Calculated properties

TaNbAs2P2 in Pm by PBEsol → lattice parameter a 7.628 angstrom, cell parameter along the b axis 3.304 angstrom, unit-cell edge length c 8.522 angstrom, density ρ 8.086 g/cm³, mean distance to the closest neighbouring atom 2.507 angstrom, β (conventional cell) 111.8 °
HgGeTe in C2/m by PBEsol (remark: doubtful) → lattice parameter a 19.40 angstrom, cell parameter along the b axis 4.044 angstrom, d_min(Hg–first shell) 2.927 angstrom, maximum first-shell bond length around mercury 3.388 angstrom
La4RhAu2In in R-3m, at 1.5 GPa by r2SCAN → lattice parameter a 5.319 angstrom, unit-cell edge length c 25.58 angstrom, density ρ 9.279 g/cm³, mean distance to the closest neighbouring atom 3.062 angstrom, d_min(La–first shell) 2.857 angstrom, maximum first-shell bond length around lanthanum 3.672 angstrom
HgGaBr4 in P-1 by HSE06+D3 → lattice parameter a 6.855 angstrom, cell parameter along the b axis 7.021 angstrom, unit-cell edge length c 9.947 angstrom, density ρ 4.823 g/cm³, mean distance to the closest neighbouring atom 2.382 angstrom, d_min(Br–first shell) 2.311 angstrom
CuGaTi2O6 in R3 by PBEsol → lattice parameter a 5.050 angstrom, unit-cell edge length c 13.67 angstrom, density ρ 5.364 g/cm³, mean distance to the closest neighbouring atom 1.905 angstrom, d_min(Ti–first shell) 1.887 angstrom, maximum first-shell bond length around titanium 2.090 angstrom
Hf2CoNi3Si4 in Cm by r2SCAN → lattice parameter a 10.31 angstrom, cell parameter along the b axis 3.711 angstrom, unit-cell edge length c 7.424 angstrom, density ρ 8.829 g/cm³, mean distance to the closest neighbouring atom 2.358 angstrom, β (conventional cell) 111.2 °
naphthalene (C10H8) by r2SCAN+D3(BJ) → lattice parameter a 7.729 angstrom, cell parameter along the b axis 5.871 angstrom, unit-cell edge length c 7.978 angstrom, density ρ 1.291 g/cm³, mean distance to the closest neighbouring atom 1.120 angstrom, β (conventional cell) 114.3 ° [measured: a = 8.147, b = 6.003, c = 8.293 Å (single crystal, 295 K, synchrotron single-crystal X-ray diffraction, on the paper's own axes)]
V5Pt in C2/m by PBEsol → lattice parameter a 9.320 angstrom, cell parameter along the b axis 3.038 angstrom, unit-cell edge length c 5.887 angstrom, density ρ 9.444 g/cm³, mean distance to the closest neighbouring atom 2.544 angstrom, β (conventional cell) 108.4 °
Hf5Ge3 in P63/mcm by r2SCAN → lattice parameter a 7.943 angstrom, unit-cell edge length c 5.524 angstrom, density ρ 12.22 g/cm³, mean distance to the closest neighbouring atom 2.728 angstrom, d_min(Ge–first shell) 2.717 angstrom, maximum first-shell bond length around germanium 3.276 angstrom [measured: a = 7.9 Å (hexagonal)]
TaWMo2Se8 in P-6m2, (0001) plane strained biaxially by -1.5% by r2SCAN+rVV10 → lattice parameter a 3.297 angstrom, unit-cell edge length c 26.29 angstrom, density ρ 7.974 g/cm³, mean distance to the closest neighbouring atom 2.538 angstrom, d_min(Mo–first shell) 2.528 angstrom, maximum first-shell bond length around molybdenum 2.528 angstrom
Y16Ni4Zn3Al in R3m by PBE → lattice parameter a 9.454 angstrom, unit-cell edge length c 23.09 angstrom
LaPdZn in Pnma, ε_[001] = +2%, uniaxial by r2SCAN → lattice parameter a 7.211 angstrom, cell parameter along the b axis 4.346 angstrom, unit-cell edge length c 8.277 angstrom, density ρ 7.956 g/cm³, mean distance to the closest neighbouring atom 2.793 angstrom, d_min(Zn–first shell) 2.695 angstrom
Ti3Cr2C2N3 in I4mm, under 4 GPa pressure by PBEsol → lattice parameter a 2.932 angstrom, unit-cell edge length c 20.80 angstrom, density ρ 5.828 g/cm³, mean distance to the closest neighbouring atom 2.046 angstrom, d_min(Ti–first shell) 2.056 angstrom, maximum first-shell bond length around titanium 2.145 angstrom
C6H18SSi2 in C2/c by HSE06+D3 → lattice parameter a 18.40 angstrom, cell parameter along the b axis 5.646 angstrom, unit-cell edge length c 11.45 angstrom, density ρ 1.099 g/cm³, mean distance to the closest neighbouring atom 1.188 angstrom, β (conventional cell) 115.0 °
MgGeO3 in R3 by HSE06 → lattice parameter a 4.976 angstrom, unit-cell edge length c 26.49 angstrom, density ρ 5.085 g/cm³, mean distance to the closest neighbouring atom 1.902 angstrom, d_min(O–first shell) 1.858 angstrom, maximum first-shell bond length around oxygen 2.175 angstrom [measured: MgGeO3 (ilmenite, R-3): density = 4.97 g/cm³]
D022 ZrAl3 by r2SCAN → lattice parameter a 3.942 angstrom, unit-cell edge length c 8.968 angstrom, density ρ 4.102 g/cm³, mean distance to the closest neighbouring atom 2.788 angstrom [measured: ZrAl3 (tetragonal, I4/mmm): density = 4.1 g/cm³]
Ti3InN in Pm-3m, (111) plane strained biaxially by +2.4% by r2SCAN → lattice parameter a 4.217 angstrom, density ρ 6.043 g/cm³, mean distance to the closest neighbouring atom 2.273 angstrom, d_min(Ti–first shell) 2.108 angstrom, maximum first-shell bond length around titanium 2.108 angstrom, strain component in the direction normal to (111) -2.797 % [measured: unstrained Ti3InN (Pm-3m): a = 4.19 Å (powder); unstrained Ti3InN (cubic, Pm-3m): density = 6.15 g/cm³ (X-ray density)]
Y6ScGaN8 in P2/m, (001) plane strained biaxially by +3% by r2SCAN → lattice parameter a 6.085 angstrom, cell parameter along the b axis 3.473 angstrom, unit-cell edge length c 10.96 angstrom, density ρ 5.531 g/cm³, mean distance to the closest neighbouring atom 2.390 angstrom, d_min(Sc–first shell) 2.330 angstrom
r-TiAl2 by r2SCAN → lattice parameter a 3.949 angstrom, unit-cell edge length c 24.14 angstrom, density ρ 3.592 g/cm³, mean distance to the closest neighbouring atom 2.726 angstrom, d_min(Ti–first shell) 2.729 angstrom, maximum first-shell bond length around titanium 3.008 angstrom [measured: a = 3.971 Å (η, HfGa2 type), density = 3.512 g/cm³ (X-ray density)]
Ag12CuIn3 in P4/mmm, -1.2% uniaxial strain along [110] by r2SCAN → lattice parameter a 4.128 angstrom, unit-cell edge length c 16.60 angstrom, density ρ 9.994 g/cm³, mean distance to the closest neighbouring atom 2.865 angstrom, d_min(Cu–first shell) 2.806 angstrom, maximum first-shell bond length around copper 2.937 angstrom
VReSe3Te in Pm by r2SCAN+D3(BJ) → lattice parameter a 5.977 angstrom, cell parameter along the b axis 3.283 angstrom, unit-cell edge length c 6.541 angstrom, density ρ 7.783 g/cm³, mean distance to the closest neighbouring atom 2.511 angstrom, β (conventional cell) 90.27 °
CaPdAl6 in P4/mmm by r2SCAN → lattice parameter a 4.246 angstrom, unit-cell edge length c 8.556 angstrom, density ρ 3.319 g/cm³, mean distance to the closest neighbouring atom 2.639 angstrom
Mn2NiPdAl4 in Pmmm, +1.5% biaxial strain in the (001) plane by PBEsol → lattice parameter a 2.859 angstrom, cell parameter along the b axis 6.500 angstrom, unit-cell edge length c 11.17 angstrom, density ρ 6.128 g/cm³, mean distance to the closest neighbouring atom 2.546 angstrom, d_min(Mn–first shell) 2.559 angstrom
IrNi4CuAl4 in Cm, (100) plane strained biaxially by -3% by PBEsol → lattice parameter a 13.32 angstrom, cell parameter along the b axis 3.760 angstrom, unit-cell edge length c 4.871 angstrom, density ρ 8.569 g/cm³, mean distance to the closest neighbouring atom 2.408 angstrom, d_min(Cu–first shell) 2.405 angstrom